Computed values

crystal	space group	system	experimental value	functional	remark	theoretical energy band gap [eV]
NiTa$_{2}$Cl$_{12}$	P$\bar{1}$, triclinic	-3.6% uniaxial deformation along [100], cell otherwise fixed	-	GW (G₀W₀@r2SCAN)	-	4.0
CaFeCoC$_{2}$	I$\bar{4}$m2, tetragonal	-	-	hybrid DFT (HSE06)	-	0.0
fergusonite LaNbO$_{4}$	-	shear strain of +1.5% between the [100] and [010] directions	unstrained LaNbO4 (monoclinic fergusonite, C2/c): band gap 4.35 eV (powder, UV-vis diffuse reflectance)	hybrid DFT (HSE06)	-	5.5
AgPS$_{3}$	Immm, orthorhombic	-	-	revPBE0	-	3.1
YPd$_{4}$Cu$_{2}$Si	R$\bar{3}$m, rhombohedral	+0.75% biaxial strain parallel to (0001)	-	r2SCAN+D3(BJ)-ATM+SOC	-	0.0
Pt$_{3}$SeS$_{3}$Te$_{2}$	P3m1, trigonal	-	-	SCAN	-	0.0
AlB2-type TaB2	P6/mmm	+3% biaxial strain in the (10-10) plane	unstrained TaB2 (P6/mmm): band gap 0 eV (metallic, no gap)	hybrid DFT (HSE06)	-	0.0
Ruddlesden–Popper K3Cd2F7	I4/mmm	-	-	GW (G₀W₀@HSE06)	-	7.4
MgZnHfO$_{4}$	Cm, monoclinic	-	-	r2SCAN0	-	5.9
FeBi$_{2}$F$_{8}$	C2/m, monoclinic	+1.5% biaxial strain parallel to (001)	-	hybrid DFT (HSE06)	-	3.2
Y3TaSe7	Cmcm	-	-	DFT (r2SCAN)	-	0.7
Hf$_{4}$SnSSe$_{9}$	Cm, monoclinic	-	-	rev-vdW-DF2	doubtful: the gap is so narrow that the bands may be crossed or inverted	0.0